DFT results

r2SCAN run on monoclinic IrSb₂ (P2₁/c, monoclinic) finished: lattice parameter along the a axis = 6.647 angstrom, b lattice parameter = 6.593 angstrom, lattice constant c = 6.747 angstrom, ρ_calc = 10.78 g cm⁻³, avg. NN distance rNN = 2.637 angstrom, β angle of the conventional unit cell = 114.8 degrees; vs measured: a = 6.6, b = 6.5, c = 6.7 Å (on the paper's own axes), density 10.98 g/cm³ (300 K)
r2SCAN run on tetragonal Na₂MnSnSe₄ (I4̄, tetragonal) finished: lattice parameter along the a axis = 6.772 angstrom, lattice constant c = 10.18 angstrom
r2SCAN run on alpha-MoB2 (P6/mmm), Lu substituting for Mo, 5.56% Lu finished: lattice parameter along the a axis = 3.031 angstrom, lattice constant c = 3.329 angstrom, doped-site bond distance d_avg, averaged over the 12 nearest neighbours = 2.440 angstrom, ΔV/V (per-atom volumes) = 1.109 %
r2SCAN run on monoclinic Rb₃KAu₂Sb₂ (Pm, monoclinic) finished: lattice parameter along the a axis = 6.564 angstrom, b lattice parameter = 6.856 angstrom, lattice constant c = 6.918 angstrom
r2SCAN run on hexagonal Hf₃Cu₄Si₂ (P6̄2m, hexagonal) finished: lattice parameter along the a axis = 6.261 angstrom, lattice constant c = 3.962 angstrom
r2SCAN run on orthorhombic Nb₃WMo₂ (Imma, orthorhombic) finished: lattice parameter along the a axis = 4.559 angstrom, b lattice parameter = 6.447 angstrom, lattice constant c = 13.65 angstrom, ρ_calc = 10.83 g cm⁻³, avg. NN distance rNN = 2.783 angstrom, closest atom–atom distance = 2.779 angstrom
HSE06 run on Sn6SiO8 (F-43m), Ge substituting for Sn, 4.17% Ge (remark: doubtful: the cells may differ in a second way, such as a distortion that only some of them made, so their differences needn't come from the stated change) finished: lattice parameter along the a axis = 10.43 angstrom, ΔV/V (per-atom volumes) = 1.550 %
PBEsol run on monoclinic Zr₆Ru₅Pd (C2/m, monoclinic), Nb-on-Zr substitution (Nb(Zr)) (14-fold site), site fraction 1/12 finished: lattice parameter along the a axis = 7.913 angstrom, b lattice parameter = 13.73 angstrom, lattice constant c = 4.593 angstrom, doped-site bond distance d_avg, averaged over the 14 nearest neighbours = 2.973 angstrom, ΔV/V (per-atom volumes) = -0.735 %
r2SCAN run on Li3NbO4 (I-43m), Zn substituting for Nb, 1 in 4 finished: lattice parameter along the a axis = 8.368 angstrom, doped-site bond distance d_avg, averaged over the 3 nearest neighbours = 1.960 angstrom, ΔV/V (per-atom volumes) = -0.997 %
r2SCAN run on HfNi4Si2 (P42/mnm), Sn substituting for Si, 1 in 8 finished: lattice parameter along the a axis = 6.933 angstrom, lattice constant c = 3.697 angstrom, doped-site bond distance d_avg, averaged over the 6 nearest neighbours = 2.474 angstrom, ΔV/V (per-atom volumes) = 2.948 %
r2SCAN run on Sc6AlSn (P4/mmm), Sb substituting for Sn, 1 in 4 finished: lattice parameter along the a axis = 4.463 angstrom, lattice constant c = 8.944 angstrom, doped-site bond distance d_avg, averaged over the 12 nearest neighbours = 3.189 angstrom, ΔV/V (per-atom volumes) = -0.133 %
r2SCAN run on rhombohedral Mg₅Ta₃N₈ (R3̄m, rhombohedral) finished: lattice parameter along the a axis = 6.150 angstrom, lattice constant c = 15.17 angstrom